Computed values

Task: estimate the DFT-PBE result for ordered Ta0.5Nb0.5P in P-6m2 (remark: without LO-TO splitting).
Answer: top zone-centre optical mode 392 cm-1

Task: estimate the DFT-PBE result for CdMnTe2 in Cmmm.
Answer: cell parameter a 8.425 angstrom, length of lattice vector b 11.96 angstrom, lattice parameter c 4.190 angstrom, ρ_calc 6.646 g/cm^3, mean nearest-neighbour (NN) spacing 2.971 angstrom and min. Mn–1NN distance 2.971 angstrom

Task: estimate the MACE-MPA-0 (machine-learned potential) result for AuCu2Sn in Amm2.
Answer: formation energy from the elements 0.01 eV/atom

Q: What does PET-MAD-S 1.6 (machine-learned potential) give for In2GaBi3 in Imm2?
A: The shear modulus (VRH average) is 19.11 GPa, the Hill Young's modulus EH is 48.52 GPa, the polycrystalline Poisson's ratio ν (Hill average) is 0.270, the longitudinal wave velocity of the polycrystalline aggregate is 2.925 km/s, the aggregate shear-wave velocity VS is 1.643 km/s and the elastic Debye temperature θD is 164.5 K.

Q: What does DFT (LDA) give for TaWMoP3 in Amm2?
A: The N(E) within ~0.2 eV of EF is 0.438 states/eV per atom.

Q: What does DFT-PBEsol give for ordered Sc0.5Al0.5N in P4/mmm?
A: The formation energy from the elements is -1.56 eV/atom.

Q: What does rev-vdW-DF2 give for GeSSnTe in R3m ((0001) plane strained biaxially by -1.2%) (remark: without LO-TO splitting)?
A: The top zone-centre optical mode is 203 cm-1.

Q: What does MACE-MPA-0 (machine-learned potential) give for Ca2O6TiZr in Fm-3m?
A: The formation energy from the elements is -3.22 eV/atom.

Experimentally, ZrSiO4 (I41/amd) has a volume of 10.94 Å³/atom (diffraction).
Task: estimate the rigid-ion Morse (force field) result for ZrSiO4 (zirconium orthosilicate) in P21/c.
Answer: mean atomic volume 10.5 Å^3/atom

In experiments on Si (Ia-3), the volume is 18.26 Å³/atom (diffraction).
Q: What does GFN1-xTB (tight binding) give for BC8 elemental silicon?
A: The mean atomic volume is 20.1 Å^3/atom.

As measured, SiC (R3m) has a band gap of 3.0 eV (33R, 4.2 K, exciton energy gap, exciton binding energy not added).
Q: What does DFT-r2SCAN give for 33R-SiC in R3m?
A: The computed E_gap is 2.35 eV.

Q: What does DFT (LDA) give for CdGe4O10Zn in Amm2 ((001) plane strained biaxially by -0.8%) (remark: doubtful: it relaxed to a cell whose proportions differ from the given one's by over 8%)?
A: The mean atomic volume is 10.9 Å^3/atom.

Task: estimate the PET-OMat-S (machine-learned potential) result for GeN4Si2 in R3m.
Answer: mean atomic volume 9.0 Å^3/atom

Task: estimate the DFT-r2SCAN result for InAlS3 in P63/mmc.
Answer: average electron effective mass 0.17 m0

Task: estimate the CHGNet 0.3.0 (machine-learned potential) result for BiLa2 in I4/mmm.
Answer: mean atomic volume 35.0 Å^3/atom

Q: What does PBE+U give for ordered Hf0.25Ti0.75O2 in Cmmm ((100) plane strained biaxially by +1.5%) (remark: doubtful)?
A: The average electron effective mass is 1.12 m0.

Task: estimate the DFT-PBE result for ordered Ge0.25Si0.75O2 in P312.
Answer: mean atomic volume 16.7 Å^3/atom

Task: estimate the DFT-PBEsol result for CNTaZr in P3m1 (uniaxial strain ∥ [1-100]: +1.2%).
Answer: mean atomic volume 11.8 Å^3/atom

Task: estimate the PET-MAD-S 1.6 (machine-learned potential) result for C2Hf2NNb in I4mm.
Answer: elastic constant C44 125.6 GPa, polycrystalline Poisson's ratio ν (Hill average) 0.219, longitudinal wave velocity of the polycrystalline aggregate 6.310 km/s, aggregate shear-wave velocity VS 3.787 km/s and elastic Debye temperature θD 548.1 K

Q: What does DFT-PBE give for AlGa2InO6 in R3 ((0001) plane strained biaxially by +2%)?
A: The mean atomic volume is 10.7 Å^3/atom.

Experimentally, CaMg2Sb2 (P-3m1) has a volume of 28.51 Å³/atom (diffraction).
Task: estimate the PET-OMat-S (machine-learned potential) result for CaMg2Sb2 in P-3m1.
Answer: mean atomic volume 28.9 Å^3/atom

Q: What does HSE06@PBE give for Al3AsP2 in Imm2 (with the lattice vectors of Ga3P2As)?
A: The computed lowest direct band-gap energy E_dir is 2.256 eV.

Q: What does MS2 give for Ag2S6TeV3 in P-62m?
A: The N(E) within ~0.4 eV of EF is 0.447 states/eV per atom.

As measured, GaSb (zincblende, F-43m) at ambient pressure has a band gap of 0.81 eV (4 K).
Q: What does WC give for GaSb (gallium(III) antimonide) (pressurized to 4 GPa)?
A: The computed lowest direct band-gap energy E_dir is 0.148 eV.

Task: estimate the DFT-PBE result for Sc6InSnC2 in Fm-3m (+2% uniaxial strain along [110]).
Answer: N(E) within ~0.2 eV of EF 0.362 states/eV per atom, strain energy 4.155 meV/atom and longitudinal stress in uniaxial tension (+) or compression (−) 3.645 GPa

Task: estimate the PET-OMat-S (machine-learned potential) result for HfMoN2 in P-3m1 (-4.5% biaxial strain in the (0001) plane).
Answer: strain energy 55.54 meV/atom and mean biaxial stress (tension positive) -21.23 GPa

Task: estimate the PET-OMat-S (machine-learned potential) result for a two-dimensional crystal of Sb2S3 (antimony(III) sulfide) (-0.5% in-plane biaxial strain).
Answer: wavenumber of the lowest-lying optical phonon at the Brillouin zone centre (negative if imaginary) 46.81 cm-1

Q: What does DFT-PBEsol give for Re2Si in P63/mmc (with the lattice vectors of Fe2Si)?
A: The mean nearest-neighbour (NN) spacing is 2.321 angstrom and the mean distance between the Re site and its first-shell neighbors is 2.514 angstrom.

Task: estimate the DFT-PBEsol result for wolframite-type scandium orthotantalate in P2/c ((001) plane strained biaxially by -4.5%, remaining dimensions unchanged) (remark: without LO-TO splitting).
Answer: top zone-centre optical mode 887 cm-1

Q: What does DFT-r2SCAN give for C4HfNb2Ti in C2/m?
A: The computed E_gap is 0.00 eV.

Q: What does LAK give for HfO8Ti2Zr in C222 (uniaxial strain ∥ [010]: +2%)?
A: The computed lowest direct band-gap energy E_dir is 2.913 eV.

Task: estimate the DFT (LDA) result for HfN3NbZr in Imm2 (+2% [100] uniaxial strain, lateral dimensions fixed).
Answer: N(E) within ~0.2 eV of EF 0.317 states/eV per atom